Computed values

compound & space group & system & expt. & functional & remark & result \\
\hline
SrSi₆N₈ & Imm2 & C on the N site (site 1 of 3), dopant: C, 6.25% & undoped SrSi6N8 (Imm2): band gap = 3.6 eV (powder, diffuse reflectance edge) & HSE06@PBE & doubtful & computed widest band gap in the vicinity of the Fermi level 1.891 eV \\
GaBP2 & P-4m2 & Cd substituting for Ga, 12.5% Cd & - & PBE & - & computed HOMO-LUMO energy gap ΔEHL 0.000 eV \\
In₄AlN₂Sb₃ & Cm & Ge on the Sb site (next to 4 In), substituted fraction x = 1/9 & - & r²SCAN & doubtful: it includes the strain energy of another functional's geometry & substitution energy 0.29 eV \\
PbSn₄Se₅ & I4/mmm & - & - & PET-MAD-S 1.6 (machine-learned potential) & without LO-TO splitting & top zone-centre optical mode 149 cm⁻¹ \\
Li₂PtSb(110) slab & F4̄3m & 9.0 Å thick film & - & PBE & - & N(E) within ~0.2 eV of EF 0.307 states/eV per atom \\
TaSnS₂ & P6₃/mmc & neutral missing S atom, 32-atom supercell, referenced to the pure elements & - & r²SCAN & doubtful: it includes the strain energy of another functional's geometry & E_f 3.41 eV \\
GeBiSbTe4 & P2 & - & - & PBE & - & cell length a 7.421 Å; b 9.201 Å; lattice constant c 7.422 Å; density ρ 6.346 g/cm³; average nearest-neighbor distance 2.887 Å; conventional unit-cell parameter β 109.3 deg \\
ZnCdTe₂ & P4̄m2 & - & - & PET-OMAD-S (machine-learned potential) & - & energy relative to the composition-weighted average of ZnTe and CdTe in their F4̄3m forms 10.52 meV per atom \\
chalcopyrite AgInSe₂(110) slab & I4̄2d & 8.8 Å thick film & - & PBE & - & surface energy γ 0.26 J m-2 \\
TaWMoSi6 & Cm & neutral H interstitial, 27-atom cell, from the pure elements & - & PBEsol & - & E_f 0.60 eV \\
CsCl-type FeAl(110) slab & - & 16.3 Å thick film & - & PBE & - & surface energy γ 1.89 J m-2 \\
zinc-blende AlSb(110) slab & - & 10.8 Å thick film & - & LDA & - & surface energy γ 0.71 J m-2 \\
Sn₂GeSi & P3m1 & - & - & LDA & - & N(E) within ~0.4 eV of EF 0.147 states/eV per atom \\
Sc₄AlRu₃ & Im3̄m & - & - & PBEsol & - & bulk modulus B 137 GPa \\
AlP & - & (110) film, about 10 Å thick, with As for the outermost P & - & PBEsol & - & average nearest-neighbor distance 2.362 Å; thickness excluding van der Waals radii 8.410 Å; dNN between a substituted site and the rest of the film 2.397 Å \\
HfTiN2 & P-6m2 & (11-20) surface, 4.5 Å film & - & PBEsol & - & average nearest-neighbor distance 2.003 Å; slab thickness d between the centres of the outermost atoms 2.941 Å; minimum interatomic distance 1.918 Å \\
AuHO2 & Pmn21 & - & - & r²SCAN & - & N(E) within ~0.4 eV of EF 0.376 states/eV per atom \\
InGa₂Al₂Sb₅ & Cm & neutral Ga-on-Al antisite defect (site 2 of 2), 30-atom supercell, referenced to the pure elements & - & PBE & - & E_f 0.02 eV \\
Cu₂HgSiSe₄ & I4̄ & In on the Si site, substituted fraction x = 1/4 & - & PET-MAD-S 1.6 (machine-learned potential) & - & substitution energy -0.44 eV \\
GeSi₈C₃ & P3m1 & neutral missing Si atom (site 8 of 8), 36-atom supercell, referenced to the pure elements & - & PBEsol & doubtful & E_f -0.23 eV \\
TiPdSi2 & Pmn21 & (100) surface, 7.8 Å film & - & PBE & - & work function 4.52 eV \\
ZrSnS₂Se₂ & Cm & two-dimensional (2D) nanosheet, layer count 2 & - & PBE+D3(BJ) & - & computed band gap Eg 0.00 eV \\
BaSrF₂ClI & Pm & - & - & SevenNet-l3i5+D3(BJ) (machine-learned potential) & - & volume per atom 25.1 Å^3/atom \\
Li₂ReCl₆ & R3̄ & two-dimensional (2D) nanosheet, layer number N = 1 & - & HSE06@PBE & - & valence band maximum below the vacuum level 7.52 eV \\
LiF₂H & R3̄m & O on the F site, substituted fraction x = 1/16 & - & optB86b-vdW & - & net spin magnetisation per cell 1 μ_B; largest single-site spin moment (m_max) 0.697 μ_B \\
GaAlBi₂ & P3m1 & - & - & SevenNet-l3i5 (machine-learned potential) & - & volume per atom 33.5 Å^3/atom \\
Ga₃AsSb₂ & P3m1 & biaxially strained by +3% in the (0001) plane ({111} in cubic notation) & - & rSCAN & doubtful & N(E) within ~0.4 eV of EF 0.037 states/eV per atom \\
1T-HfS2 & P-3m1 & - & - & PBE+D3(BJ) & - & volume per atom 21.6 Å^3/atom \\
zabuyelite (Li₂CO₃) & - & (001) facet, 8.4 Å thick film & - & PET-OMAD-S (machine-learned potential) & - & surface energy γ 0.20 J m-2 \\
CoPtSi₂(010) slab & Pmc2₁ & 17.7 Å thick film & - & LDA & - & N(E) within ~0.2 eV of EF 0.298 states/eV per atom \\
lautite (CuAsS) & Pnma & (001) surface, 5.4 Å film & - & r²SCAN & doubtful & work function 4.88 eV \\
IrCoSi₂(001) slab & P2₁ & 9.2 Å thick film & - & LDA & doubtful: it includes the strain energy of another functional's geometry & surface energy γ 2.12 J m-2 \\